Cr3Se4, sheet
functional: hybrid DFT (HSE06)
remark: doubtful: this k-mesh is coarse for a metal
E_vac − EF: 5.49 eV

SiSe2 (silicon(IV) selenide) [P3221]
functional: DFT-LDA
C33: 107.5 GPa
C44: 21.40 GPa
Poisson's ratio (Voigt–Reuss–Hill average): 0.335
longitudinal acoustic velocity (polycrystalline average): 3.347 km s⁻¹
aggregate shear-wave velocity VS: 1.668 km s⁻¹
Debye temperature ΘD from the average sound velocity: 193.2 K

antiperovskite Fe3NiN
functional: DFT (PBEsol)
remark: doubtful
electronic density of states near the Fermi level (within about 0.2 eV): 1.053 states/eV per atom

alpha-cadmium(II) sulfate, +3% biaxial strain in the (001) plane
functional: PET-OMAD-S (machine-learned potential)
average volume per atom: 12.7 Å³/atom
expt.: unstrained CdSO4 (Pmn21): volume = 12.12 Å³/atom (diffraction)